Calculated properties

Q: What does r2SCAN give for triclinic MoLuO4Cl in P-1 (+1% isotropic strain within the (001) plane)?
A: The strain energy is 1.710 meV atom⁻¹ and the average in-plane normal stress (+ tensile, − compressive) is 1.587 GPa.

Task: estimate the LDA result for orthorhombic Sr2BaO3 in Cmcm (remark: doubtful).
Answer: harmonic mean of the directional hole effective masses 0.770 m0

Q: What does r2SCAN give for rhombohedral Al3GaInN5 in R3m (-1.5% isotropic strain within the (0001) plane) (remark: without LO-TO splitting)?
A: The top zone-centre optical mode is 874 cm^-1.

Q: What does HSE06 give for tetragonal Ga5AgTa2 in P4/mmm?
A: The calculated bandgap energy is 0.00 eV.

Measurements on ZrO2 (P21/c) find a volume of 11.88 Å³/atom (diffraction).
Task: estimate the rMS-RPBEl result for m-ZrO2.
Answer: cell volume per atom 12.1 A^3/atom

Task: estimate the MACE-MPA-0 (machine-learned potential) result for cubic AlCuNiTi in F-43m (+0.5% isotropic strain within the (001) plane).
Answer: cell volume per atom 13.3 A^3/atom

Task: estimate the LDA result for tetragonal Ga2MgGeN4 in I-42m.
Answer: harmonic mean of the directional hole effective masses 0.542 m0

Task: estimate the rVV10 result for tetragonal NiNb2 in I4/mcm.
Answer: ΔEf -0.17 eV atom⁻¹

Experimentally, unstrained YN (Fm-3m) has a band gap of 1.5 eV.
Task: estimate the GW (G0W0 from HSE06) result for rock-salt YN in Fm-3m (+1.5% uniaxial strain along [001]).
Answer: calculated bandgap energy 1.13 eV

Task: estimate the EAM (force field) result for AlCu in P6/mmm (-2.4% uniaxial strain along [1-100]).
Answer: strain energy 2.759 meV atom⁻¹ and longitudinal stress in uniaxial tension (+) or compression (−) -2.564 GPa

Q: What does PBEsol give for tetragonal Au4Cs6BrCl in I4/mmm?
A: The static dielectric constant κ is 9.1.

Task: estimate the optB88-vdW result for orthorhombic PtNiCo2La2As4 in C222 (remark: doubtful: it includes the strain energy of another functional's geometry).
Answer: mixing energy relative to LaCoNiAs2 and LaCoPtAs2 in the I-4m2 structure -7.874 meV atom⁻¹

Q: What does r2SCAN give for trigonal Al2AgAu2Mg in P-3m1?
A: The room-temperature resistivity is 8.7 micro-ohm cm.

Task: estimate the r2SCAN result for orthorhombic Ni2PtCo in F222.
Answer: electronic density of states near the Fermi level (within about 0.4 eV) 0.959 states/eV per atom, spin polarization ratio near the Fermi energy -69.97 % and maximum spin magnetic moment on a single atom 2.059 μB

Task: estimate the PBEsol result for orthorhombic InScY2N4 in Pmmm.
Answer: cell volume per atom 13.2 A^3/atom

Q: What does BEEF-vdW give for monoclinic RuBr3 in C2/m?
A: The net magnetization is 0.25 Bohr magnetons per atom.

Task: estimate the PET-OMat-S (machine-learned potential) result for Gd2Si2O7 in C2/m (at 10 GPa) (remark: without LO-TO splitting).
Answer: top zone-centre optical mode 1069 cm^-1

Q: What does HSE06 give for orthorhombic Al5As3O3 in Pmm2?
A: The calculated bandgap energy is 0.62 eV.

Task: estimate the r²SCAN+SOC result for AuInSn in Pmn21.
Answer: ΔEf -0.15 eV atom⁻¹

Task: estimate the r2SCAN result for K2CaCdBi2 in P-4m2.
Answer: highest zone-center phonon frequency of the computed cell 193.8 cm^-1

Task: estimate the r2SCAN result for La2PdGa in P4/mmm.
Answer: ΔEf -0.69 eV atom⁻¹

Task: estimate the MACE-MPA-0 (machine-learned potential) result for tetragonal GaFe7 in I4/mmm (+3% isotropic strain within the (110) plane).
Answer: cell volume per atom 12.4 A^3/atom

Task: estimate the PBEsol result for trigonal InAl5P4Bi2 in P3m1.
Answer: K0 60 GPa

Q: What does PBEsol give for rhombohedral ordered Sr0.5Ba0.5F2 in R-3m?
A: The ΔEf is -3.93 eV atom⁻¹.